Calculated properties

Within DD-r2SCANH with spin-orbit coupling, monoclinic Cd1 Mg2 Te3 (Cc) is found to have a theoretical band gap of 2.98 eV. Within Boltzmann equation in the hybrid HSE06, with O's mass set to 64, monoclinic As1 Au1 O4 (C2/c) (temperature: 300, mass of: O, mass: 64.0) is found to have a share of the lattice thermal conductivity that is tunnelling between modes at 300 K by the Boltzmann equation in HSE06, with one element's mass changed of 3.83 %, a share of the heat-carrying phonons' scattering that is by four-phonon collisions at 300 K by the Boltzmann equation in HSE06, with one element's mass changed of 28.3 %, a free path beyond which half of the heat is carried at 300 K by the Boltzmann equation in HSE06, with one element's mass changed of 38.3 nm, a lattice thermal conductivity along a at 300 K by the Boltzmann equation in HSE06, with one element's mass changed of 6.89 W/(m K), a lattice thermal conductivity along b at 300 K by the Boltzmann equation in HSE06, with one element's mass changed of 3.00 W/(m K) and a lattice thermal conductivity along c at 300 K by the Boltzmann equation in HSE06, with one element's mass changed of 6.02 W/(m K). Within strained cells' stresses (r2SCAN), rhombohedral Ga1 In3 O6 (R-3) is found to have a longitudinal modulus, as AMSET was given it of 273 GPa. The (0001) face of rhombohedral barium arsenate (Ba3(AsO4)2) (R-3m) was studied in r2SCAN+rVV10, where its ionization potential equals 4.89 eV. orthorhombic Er2 O12 S3 (Pbcn) was studied in DFT-HSE06 (remark: 4f moments left out), where its net moment equals 0.00 μB per atom. triclinic CaGe2O5 was studied in DFT-r2SCAN, where its density equals 4.85 g/cm³, its energy above competing phases equals -11 meV/atom and its cohesive energy equals 5.29 eV/atom. When CaGe2O5 (phase not stated) is measured, the density is 4.86 g/cm³. Within DFT-r2SCAN, the (10-11) face of moissanite-6H (silicon carbide) (remark: may be polar) is found to have a surface energy of 3.50 J/m². In experiments on SiC (hexagonal, P63mc), the mean surface energy is 3 J/m². orthorhombic Cu2 S3 Si1 (Cmc2_1) (temperature: 600, carriers: electrons, doping: 19) was studied in r2SCAN's bands with HSE06's correction to the gap (with spin-orbit coupling), where its theoretical band gap with spin-orbit coupling equals 2.37 eV. As measured, Cu2 S3 Si1 (Cc) has a band gap of 2.56 eV (powder). Within HSE06 with spin-orbit coupling where it matters, at 300 K, orthorhombic Cd4 S5 Zn1 (Cmc2_1) (carriers: holes) is found to have a density-of-states mass of the holes in HSE06 of 1.29 mₑ. Within TASK, Hf3SnO8 (P2) is found to have a theoretical excess of the least direct gap over the band gap in TASK of 0.11 eV. Cd2MoO4(SeO3) (P21) was studied in DFT-r2SCAN, where its density equals 4.87 g/cm³, its energy above competing phases equals 12 meV/atom and its cohesive energy equals 4.30 eV/atom. The (22-1) face of monoclinic As1 P1 Sn1 Zn1 (Cc) was studied in r2SCAN+rVV10, where its surface energy equals 0.97 J/m².